[HSE12s+SOC] Al₂Ni₄ZrSc (P6̄m2): mean atomic volume = 14 Å3/atom
[sX-LDA] PtSn₂S₃Se₃ (P3m1), under 2 GPa pressure: mean atomic volume = 21 Å3/atom
[LDA] ordered AlP₀.₆As₀.₄ (Cm): mean atomic volume = 21 Å3/atom
[HSE] CsAsSTe (R3m): mean atomic volume = 30 Å3/atom
[r2SCAN-L] SrN₂ (C2/c): mean atomic volume = 15 Å3/atom
[AM05] AuBa₂As (Fm3̄m): mean atomic volume = 31 Å3/atom
[r2SCAN+D4] GaTl₃O₄Cl₄ (Fmm2): mean atomic volume = 20 Å3/atom
[WC] VCsOBr₄ (C2): mean atomic volume = 31 Å3/atom
[r²SCAN] Ba3Mg2As4 (C2/m), at 4.5 GPa: mean atomic volume = 27 Å3/atom
[CHGNet 0.3.0 (machine-learned potential)] WAs₂ (C2/m): mean atomic volume = 17 Å3/atom
[HSE] ordered CdS₀.₅Se₀.₂₅Te₀.₂₅ (P4̄m2): mean atomic volume = 29 Å3/atom
[r2SCAN+rVV10] Mn₄Co₃Fe (Im3̄m) (remark: doubtful): mean atomic volume = 12 Å3/atom
[rMS-RPBEl] SnGe3O4 (R3): mean atomic volume = 16 Å3/atom
[GGA-PBEsol] ZrHf₂Mg (P4mm): mean atomic volume = 22 Å3/atom
[rMS-RPBEl] NbInO₄ (Pnc2): mean atomic volume = 13 Å3/atom; vs lab value: NbInO4 (P2/c): volume = 11.96 Å³/atom (diffraction)
[HSE] YO (P6₃/mmc): mean atomic volume = 14 Å3/atom